First-principles data

| crystal | symmetry | theory | remark | result | experiment |
|---|---|---|---|---|---|
| CdP2 | Pna21 | r2SCAN | - | calculated least direct gap 1.92 eV | CdP2 (P43212): band gap = 2.02 eV (single crystal, 293 K) |
| orthorhombic nickel monosilicide | Pmmn, orthorhombic | r2SCAN | - | phonon-limited resistivity at 300 K along the best direction in r2SCAN 7.12 μΩ cm; ratio of the highest to the lowest resistivity by direction in r2SCAN 1.67; phonon-limited resistivity at 77 K by Ziman's formula 1.24 μΩ cm; rise of the phonon-limited resistivity with temperature at 300 K in r2SCAN 0.385 % per K; Drude lifetime of the electrons at 300 K in r2SCAN 19.6 fs; plasma energy in r2SCAN 5.10 eV | NiSi (Pnma): plasma energy = 3.8 eV (Drude fit to optical constants) |
| rhombohedral SnNaS2 | R-3m, rhombohedral | r2SCAN | - | width of the clear window above the lowest plasmon 1.04 eV; width of the hyperbolic range of photon energy 0.37 eV; chroma C* 9; lightness L* 56; redness a* -3; yellowness b* -8 | - |
| orthorhombic Sn2RhCa | Cmcm, orthorhombic | isotropic Eliashberg theory in PBEsol | - | superconducting temperature by isotropic Eliashberg theory 0.0 K | - |
| orthorhombic AgNaO2 | Pnma, orthorhombic | r2SCAN | - | density 5.27 g/cm³; energy above competing phases 46 meV/atom; cohesive energy 3.18 eV/atom | - |
| orthorhombic tantalum oxytrifluoride | Cmcm, orthorhombic | r2SCAN+rVV10 | - | density 6.59 g/cm³; energy above competing phases -46 meV/atom; cohesive energy 6.17 eV/atom | - |
| monoclinic Au2NaK3As2 | C2/m, monoclinic | r2SCAN+rVV10 | without LO-TO splitting | highest zone-center phonon 273 cm-1 | - |
| orthorhombic TaI2Br2 | Immm, orthorhombic | r2SCAN | - | calculated Kane energy of the transition across the least direct gap 0.03 eV; calculated height of the onset of absorption above the band gap 0.62 eV | - |
| orthorhombic potassium trichlorocuprate(I) | Pnma, orthorhombic | the Bethe-Salpeter equation (on r2SCAN's bands) | - | binding energy of the lowest singlet exciton by the Bethe-Salpeter equation 1.145 eV; height of the first bright exciton above the lowest singlet 5 meV; separation of the lowest singlet from the first that isn't dark 5 meV; total oscillator strength of the first bright exciton 0.48 per nm³; best-polarised oscillator strength of the first bright exciton 1.4 per nm³; height of the lowest singlet exciton above the lowest triplet 284.8 meV | - |
| K3Mg2Cl7 | I4/mmm | r2SCAN+rVV10 | - | formation energy -2.28 eV/atom | - |
| hexagonal Hf2CaN3 | P63/mmc, hexagonal | PBEsol | - | density 9.78 g/cm³; states at Fermi level 0.25 per eV per atom | - |
| triclinic Ni11P5 | P1, triclinic | r2SCAN | - | spin polarisation of the current, negative for the minority spin 0.0 %; lowest plasma frequency of any direction 1.87 eV; highest plasma frequency of any direction 3.28 eV; resistivity times mean free path 19.2 10⁻¹⁶ Ω m²; resistivity times mean free path, along the best axis 12.2 10⁻¹⁶ Ω m²; resistivity times mean free path, along the worst axis 33.5 10⁻¹⁶ Ω m² | - |